Computed values

Calculations on Ba2BiGa11O20 [Cm] with r²SCAN yield a C$_{44}$ of 64.4 GPa, a C$_{55}$ of 52.5 GPa, a C$_{66}$ of 38.8 GPa, a C$_{15}$ of 9.8 GPa, a C$_{25}$ of 11.9 GPa and a C$_{35}$ of 0.1 GPa.
As measured, NbSe2 (P63/mmc) has a C11 of 106 GPa, a C12 of 14 GPa, a C13 of 31 GPa, a C33 of 67 GPa and a C44 of 19 GPa. With r2SCAN+rVV10, we obtain for 2H-niobium(IV) selenide a C$_{11}$ of 153 GPa, a C$_{12}$ of 52.2 GPa, a C$_{13}$ of 11.5 GPa, a C$_{33}$ of 42.2 GPa and a C$_{44}$ of 12.6 GPa.
With r2SCAN+rVV10, we obtain for monoclinic Bi$_{3}$Ba [C2/m] a C$_{46}$ of -2.9 GPa.
Calculations on orthorhombic Na$_{3}$B$_{20}$ [Cmmm] with r²SCAN yield a C$_{44}$ of 58.3 GPa, a C$_{55}$ of 50.9 GPa and a C$_{66}$ of 211 GPa.
With r²SCAN, we obtain for tetragonal Cu$_{2}$CoSc$_{3}$ [P4/mmm] a C$_{11}$ of 160 GPa, a C$_{12}$ of 60.5 GPa, a C$_{13}$ of 67.1 GPa, a C$_{33}$ of 160 GPa, a C$_{44}$ of 52.2 GPa and a C$_{66}$ of 53.7 GPa.
Calculations on IrPtSn2 [P-3m1] with r²SCAN yield a C$_{11}$ of 203 GPa, a C$_{12}$ of 143 GPa, a C$_{13}$ of 104 GPa, a C$_{33}$ of 322 GPa, a C$_{44}$ of 80.5 GPa and a C$_{14}$ of 3.1 GPa.
With r²SCAN, we obtain for tetragonal In$_{3}$Hf$_{5}$ [P4/mmm] a C$_{11}$ of 193 GPa, a C$_{12}$ of 28.8 GPa, a C$_{13}$ of 75.6 GPa, a C$_{33}$ of 166 GPa, a C$_{44}$ of 74.4 GPa and a C$_{66}$ of 15.2 GPa.
Calculations on BaMg2AgGa [I4mm] with r²SCAN yield a C$_{11}$ of 73.3 GPa, a C$_{12}$ of 13.4 GPa, a C$_{13}$ of 33.0 GPa, a C$_{33}$ of 48.3 GPa, a C$_{44}$ of 18.3 GPa and a C$_{66}$ of 6.9 GPa.